Simulation summary

At the CHGNet 0.3.0 (machine-learned potential) level, a (010)-oriented surface of barium vanadium sulfide (BaVS3) (Cmc2_1) (5.7 Å film) shows a γ_surf of 0.12 J m-2. According to PET-MAD-S 1.6 (machine-learned potential), TiCu4 (Pnma) has a mean atomic volume of 12.4 Å³ per atom. According to PBEsol, the ordered Ge0.8Si0.2(100) surface (C2/m) (11.5 Å film, hydrogen-capped) has a calculated smallest direct gap of 1.077 eV. Experiment gives Ge0.8Si0.2 (hexagonal (lonsdaleite, 2H) random alloy, P63/mmc) a band gap of 0.57 eV (nanostructure, 4 K, photoluminescence). At the PBEsol+D3(BJ) level, Zn6S3Se2Te (P3m1) shows a calculated largest eigenvalue gap in the neighborhood of the Fermi level of 0.384 eV and a calculated energy separation between the highest filled and lowest empty states of 0.384 eV. At the r²SCAN level, a neutral I vacancy (VI) (site 2 of 2) in sodium lanthanum thallium iodide Na2LaTlI6 (R3) (30-atom cell, from the pure elements) shows an E_form of 3.38 eV. According to HISS, the Cd3Zn2S2Te3(100) surface (Imm2) (6.4 Å film) (remark: doubtful: it includes the strain energy of another functional's geometry) has a γ_surf of 0.34 J m-2. According to HSE06, the (0001) surface of Fe6Ga (R-3m) (5.7 Å film) (remark: doubtful: the cells may be in different spin or electronic states, so their differences needn't come from the stated change) has a vacuum work function of 3.71 eV. According to r²SCAN+SOC, Ga-site In (InGa) (site 3 of 4) in Ga4Al3AsSb6 (Cm) (1 in 12) (remark: doubtful: it includes the strain energy of another functional's geometry) has a substitution energy E_sub of 0.10 eV.